First-principles data

When the (010) surface of orthorhombic Pd2GeSi in Pmc21, no. 26 (18.5 Å film) is calculated with DFT-PBE, the electron work function is 4.14 eV.

When a nanosheet of trigonal HfSeTe in P3m1, no. 156 (1 layer) is calculated with optB86b-vdW, the electron work function is 4.90 eV.

When the (101) surface of tetragonal CoNiSi4 in P4/mmm, no. 123 (6.2 Å film) is calculated with DFT (LDA), the electron work function is 5.10 eV.

When the (100) surface of monoclinic Pb6S5Se in C2/m, no. 12 (6.4 Å film) is calculated with DFT-PBE (remark: doubtful), the electron work function is 4.29 eV.

When a neutral germanium-on-selenium antisite defect (Ge_Se) in a sheet of GeSb2SeTe3 (28-atom cell) is calculated with DFT (LDA) (remark: doubtful), the electron work function is 5.32 eV.

We ran DFT-PBE on the (110) surface of InBi in F-43m (7.1 Å film) and found that its electron work function is 4.18 eV.

When the (110) surface of orthorhombic Cu2InAl3 in Fmm2, no. 42 (6.5 Å film) is calculated with DFT-PBEsol, the electron work function is 4.45 eV.

When the (10-10) surface of δ′-NbN in P63/mmc, no. 194 (5.1 Å film) is calculated with DFT-PBEsol, the electron work function is 3.60 eV. When NbN (phase not stated) is measured, the work function is 3.92 eV.

When the (110) surface of tetragonal NbRuCoAl in P4mm, no. 99 (8.7 Å film) is calculated with DFT-PBE, the electron work function is 4.59 eV.

When the (10-10) surface of rhombohedral HfTiC2 in R-3m, no. 166 (5.5 Å film) is calculated with DFT (LDA), the electron work function is 3.92 eV.

When the (001) surface of orthorhombic KFeCl3 in Pnma, no. 62 (14.2 Å film) is calculated with DFT (LDA), the electron work function is 4.24 eV.

When a (110) film of TiNiGe2 (about 10 Å thick (on the ordered crystal's own axes)) is calculated with DFT-PBEsol, the electron work function is 4.55 eV.

We ran DFT-PBE on the (100) surface of monoclinic Ca6AuMg in C2/m, no. 12 (17.7 Å film) and found that its electron work function is 2.73 eV.

When a neutral selenium vacancy defect (v_Se) in a sheet of HfSSe (36-atom cell) is calculated with rev-vdW-DF2, the electron work function is 4.97 eV.

We ran optB86b-vdW on the (110) surface of PtAgCuZn in Pmm2 (8.9 Å film) (remark: doubtful: the k-mesh, or the interpolation on it, may be too coarse) and found that its electron work function is 5.03 eV.

We ran PW91 on the (110) surface of body-centered cubic Au (7.0 Å film) and found that its electron work function is 5.14 eV. In the lab, Au (fcc, (110) 1x2 reconstructed, Fm-3m) shows a work function of 5.28 eV ((110) face, UPS secondary electron cut-off).

We ran DFT-PBE on the (100) surface of tetragonal Zr2N in P42/mnm, no. 136 (13.4 Å film) and found that its electron work function is 3.31 eV.

When the (001) surface of FeB-type MnB in Pnma (6.2 Å film) is calculated with DFT-PBE, the electron work function is 4.74 eV.

We ran DFT (LDA) on the (110) surface of TiReFeCo in P4mm (4.2 Å film) and found that its electron work function is 4.68 eV.

We ran DFT-PBE on the (11-20) surface of rhombohedral ZrTiN2 in R-3m, no. 166 (6.3 Å film) and found that its electron work function is 3.04 eV.

When the (110) surface of rock-salt InN in Fm-3m (8.2 Å film) is calculated with DFT-PBEsol, the electron work function is 4.54 eV.

When the (110) surface of L10 MnGa (7.7 Å film) is calculated with DFT-PBE, the electron work function is 4.46 eV.

When Sn substituting for Al (4-fold site) in a sheet of CuAl2S4 (1 in 8) is calculated with revPBE (remark: doubtful), the electron work function is 6.54 eV.

We ran DFT-PBE on the (010) surface of orthorhombic IrCu3Al5 in Imm2, no. 44 (6.5 Å film) and found that its electron work function is 4.39 eV.

When the (100) surface of tetragonal NaMnP in P4/nmm, no. 129 (5.6 Å film) is calculated with DFT-PBE, the electron work function is 3.22 eV.

When a (10-10) film of WMoGe2 (about 8 Å thick, with P for the outermost Ge) is calculated with DFT (LDA), the electron work function is 4.91 eV.

We ran DFT (r2SCAN) on the (110) surface of FeNiB in Fmmm (5.3 Å film) and found that its electron work function is 4.42 eV.

We ran DFT-PBEsol on the (001) surface of monoclinic ZrTiSiGe in P21/m, no. 11 (13.6 Å film) and found that its electron work function is 2.89 eV.

When the (001) surface of B20 PtAl in P213 (4.9 Å film) is calculated with DFT-PBE, the electron work function is 4.79 eV.

When the (100) surface of orthorhombic TaNbP2 in Imm2, no. 44 (6.6 Å film) is calculated with DFT-PBE, the electron work function is 4.14 eV.

When the (100) surface of D022-TiGa3 in I4/mmm, no. 139 (5.6 Å film) is calculated with DFT (LDA), the electron work function is 4.50 eV.

When a (0001) slab of Al (about 12 Å thick, with Fe for the outermost Al) is calculated with DFT-PBEsol, the electron work function is 4.87 eV.